{"formula": "LaY5O9", "sg": "Cm", "xc": "HSE06@PBE", "computed band gap [eV]": 5.6}
{"formula": "Li2InAl", "sg": "No. 225", "case": "lattice fixed to that of Li2AgAl", "xc": "PBE", "computed band gap [eV]": 0.0}
{"formula": "TiO2(B)", "sg": "No. 12", "case": "P = 6 GPa", "xc": "HSE06", "computed band gap [eV]": 4.4, "observed": "TiO2 (TiO2 (B), C2/m): band gap = 3.0 eV (n-type)"}
{"formula": "rutile CoF2", "case": "-0.8% (001) biaxial strain", "xc": "HSE03", "computed band gap [eV]": 4.5}
{"formula": "HfZrO4", "sg": "Pc", "case": "at 16 GPa", "xc": "HSE06@PBE", "computed band gap [eV]": 6.3}
{"formula": "NaCu3O2", "sg": "No. 166", "xc": "PBE0", "computed band gap [eV]": 3.4}
{"formula": "MgGeO3", "sg": "No. 12", "case": "+1.5% (001) biaxial strain", "xc": "HSE06@PBE", "computed band gap [eV]": 4.3, "observed": "unstrained MgGeO3 (Pbca): optical gap = 5.68 eV (polycrystal, 295 K, diffuse reflectance)"}
{"formula": "Hg6S3Te2Se", "sg": "No. 157", "xc": "PBEsol", "computed band gap [eV]": 0.0}